formula	space group	case	theory	remark	result	experimental value
ordered W0.5Mo0.5Se0.5Te1.5	C2/m	atomically thin sheet, 2-layer	PW91	-	hole effective mass (harmonic mean over directions) 1.811 m0	-
MnCoNi6	P4/mmm	neutral point defect V_Mn, 32 atoms per supercell	DFT-PBE	-	density of states within about 0.4 eV of the Fermi energy 1.203 states/eV per atom; electron spin polarization in an energy window around E_F -53.32 %; total spin magnetic moment of the cell 33.11 μB; maximum local spin moment 3.329 μB	-
Ba5Al5Pb	P-6m2	-	DFT-PBE	-	density of states within about 0.4 eV of the Fermi energy 0.478 states/eV per atom	-
CeLaRu4	F-43m	-	LAK	-	density of states within about 0.4 eV of the Fermi energy 1.207 states/eV per atom	-
La3YAs4	I4/mmm	point defect Hf_Y, site fraction 1/4	DFT (LDA)	-	substitution energy 1.4 eV	-
ordered WSe1.25Te0.75	P3m1	point defect I_Se (site 3 of 5), 20% I doping	DFT (r2SCAN)	-	calculated HOMO-LUMO energy gap ΔE_HL 0.000 eV	-
BN	Fmm2	sheet, 2 layers	rev-vdW-DF2	-	mean nearest-neighbour distance 1.449 angstrom; thickness d from the bottommost to the topmost atom 3.325 angstrom; mean interlayer d-spacing 3.324 angstrom	-
Be9MgGa2	P-62m	-	PET-OMAD-S (machine-learned potential)	-	ΔE_f 0.3 eV per atom	-
Al6P2As3Sb	Cm	-	DFT (LDA)	-	conduction-band effective mass 0.21 m0	-
K2NiF4-type Rb2CdCl4	-	-	DFT-PBE	-	atomic volume 34 Å^3/atom	-
CdHgZn6Se8	Cm	-	DFT-PBE	-	conduction-band effective mass 0.06 m0	-
BaSn5(11-20)	P6/mmm	film 8.0 angstroms in thickness	DFT (r2SCAN)	-	calculated electronic band gap 0.0 eV	bulk BaSn5 (P6/mmm): band gap = 0 eV (a metal, no gap)
Cs2O	R-3m	(11-20) surface, 6.4 Å film	PBE0@PBE	-	calculated electronic band gap 2.6 eV	bulk Cs2O (R-3m): band gap = 1.65 eV (powder, 4.2 K, optical absorption)
HfSiC2	P3m1	point defect La_Hf (site 3 of 3), site fraction 1/12	rSCAN	doubtful	calculated widest DOS gap near the Fermi level E_F 0.703 eV	-
LaNi2SnSi	I4mm	point defect Ga_Si, site fraction 1/5	DFT-PBEsol	-	density of states within about 0.4 eV of the Fermi energy 0.734 states/eV per atom	-
ZrTiSi4	Amm2	-	DFT-PBE	-	density of states within about 0.2 eV of the Fermi energy 0.236 states/eV per atom	-
TiTaSi4	F222	point defect In_Si (10-fold site), site fraction 1/24	r2SCAN+SOC	doubtful: it includes the strain energy of another functional's geometry	substitution energy 1.6 eV	-
TiWCN	P3m1	point defect Zr_Ti, 25% Zr doping	hybrid DFT (HSE06)	doubtful	total spin magnetic moment of the cell 3.977 μB	-
HfO2(100)	P42/nmc	film 8.9 angstroms in thickness	AM05	-	electron affinity 1.6 eV	HfO2 (phase not stated): electron affinity = 2.5 eV
InGaS3	R32	-	DFT-PBE	doubtful: it includes the strain energy of another functional's geometry	ΔE_f -0.5 eV per atom	-
LiAsSe2	C2/m	(110) surface, 10.9 Å film	DFT-PBEsol	-	calculated lowest direct bandgap 0.489 eV	bulk LiAsSe2 (Cc): optical gap = 1.06 eV (at an unstated temperature)
PtCu2(001)	I4/mmm	film 9.8 angstroms in thickness	PET-OMat-S (machine-learned potential)	-	E_surf 1.6 J/m²	-
TiTe2	R3m	atomically thin sheet, 2-layer	DFT (LDA)	doubtful	ionization energy 5.5 eV	-
In3Se2S	Cm	atomically thin sheet, 1 ML	PET-OMAD-S+D3(BJ) (machine-learned potential)	-	cleaving energy 0.5 J/m²	-